## ReCrV2 [No. 225], (210)-oriented surface
r2SCAN results
surface energy per unit area: 3.30 J m⁻²

## SrGeTeO6 [No. 149]
TASK results
theoretical Eg: 4.84 eV

## Al16As15PS48 [No. 8]
optB86b-vdW results
magnetic moment per atom: 0.00 μ_B/atom

## InCu2Th2 [No. 127]
r2SCAN results
magnetic moment per atom: 0.00 μ_B/atom

## Se4N4 [No. 15]
the study of doping limits (r2SCAN+rVV10, against HSE06's band edges) results
CBM energy minus n-type Fermi-level pinning energy: 1.06 eV
E_pin(p-type) − E_VBM: 3.00 eV
larger of the n-type and p-type doping limits: 3.00 eV

## Al2GaTi [No. 123]
r2SCAN results
average volume per atom: 15.3 Å³ per atom

## ZnMo24Si7 [No. 204]
r2SCAN results
formation energy from the elements: -0.29 eV atom⁻¹

## CaLi4P2 [No. 166]
r2SCAN results
magnetic moment per atom: 0.00 μ_B/atom

## Sr3(BO3)As [P63/mmc]
HSE06 results
theoretical minimum direct band gap: 2.96 eV

## GeAsSe [No. 52]
r2SCAN+D4 results
exfoliation energy: 15.8 meV/Å^2
monolayer ionization potential: 5.925 eV
2D magnetization M2D of a freestanding layer: 0 μB per nm²
theoretical difference between the minimum direct gap and the fundamental band gap of the freestanding monolayer: 0.04 eV
theoretical bandgap difference ΔEg (isolated layer minus bulk crystal): 0.40 eV

## PbMgTh [No. 139], (112)-oriented surface
r2SCAN results
workfunction: 3.76 eV

## cubic SnBaO3
r2SCAN+rVV10 results
mass density: 7.23 g/cm³
cohesive energy: 5.41 eV atom⁻¹
measured: density = 7.238 g/cm³

## Ba4GeO [C2/c]
r2SCAN results
compression modulus: 13 GPa

## LaLi3As2 [No. 164], (0001)-oriented surface
r2SCAN results
remark: may be polar
surface energy per unit area: 0.84 J m⁻²

## Zr2ZnAl3 [R-3m]
r2SCAN results
magnetic moment per atom: 0.00 μ_B/atom

## Mg3(BO3)F3 [P63/m]
r2SCAN+rVV10 results
formation energy from the elements: -3.38 eV atom⁻¹

## GaCuTi2 [No. 123]
r2SCAN results
remark: the magnetic order is undecided
magnetic moment per atom: 0.45 μ_B/atom

## L10 FeNi [P4/mmm]
r2SCAN results
mass density: 8.52 g/cm³
E_hull (compound itself excluded from the hull): -8 meV atom⁻¹
cohesive energy: 4.76 eV atom⁻¹
DOS at EF: 0.61 per eV per atom
measured: FeNi (tetrataenite, P4/mmm): density = 8.28 g/cm³

## AlCdLa3S7 [No. 173]
HSE06 results
theoretical Eg: 3.36 eV

## double perovskite CaSr2TeO6
HSE06 results
theoretical Eg: 5.39 eV
measured: band gap = 3.75 eV (monoclinic double perovskite, ceramic, UV-vis diffuse reflectance)

## Mo2O3 [No. 167]
r2SCAN+U results
magnetic moment per atom: 0.00 μ_B/atom

## Ca2Fe2Ni15 [R-3m]
r2SCAN results
compression modulus: 151 GPa

## CaAg6Si2 [P4/mmm]
PBEsol results
average volume per atom: 17.8 Å³ per atom

## tetragonal Nb5Ge3, (112)-oriented surface
r2SCAN+rVV10 results
surface energy per unit area: 2.30 J m⁻²

## ScSr2O3 [No. 71]
r2SCAN results
compression modulus: 114 GPa

## Hg2Mg3Se5 [No. 119], compare: mixture
PBEsol against the same mixture relaxed again results
E(compound) − E(competing-phase mixture) in PBEsol: 31 meV atom⁻¹

## Pd4Y3 [No. 148]
r2SCAN results
formation energy from the elements: -0.93 eV atom⁻¹
measured: formation enthalpy = -650 kJ/mol (give or take 0.038, by direct-synthesis calorimetry)

## In16ReTi47 [No. 8]
r2SCAN results
remark: the magnetic order is undecided
largest local moment: 1.24 μ_B
net magnetization: 0.03 T
Fermi-level spin polarization magnitude: 1 %

## Al2CuAgTe4 [No. 82], non-spin-polarized
HSE06+D3 results
formation energy from the elements: -0.39 eV atom⁻¹

## spinel CdHo2S4
r2SCAN results
average volume per atom: 25.1 Å³ per atom

## ScBi3Se6 [No. 11]
r2SCAN+rVV10 results
mass density: 6.95 g/cm³
E_hull (compound itself excluded from the hull): 85 meV atom⁻¹
cohesive energy: 3.54 eV atom⁻¹

## Pd4Lu5Si6 [No. 12]
r2SCAN results
average volume per atom: 17.9 Å³ per atom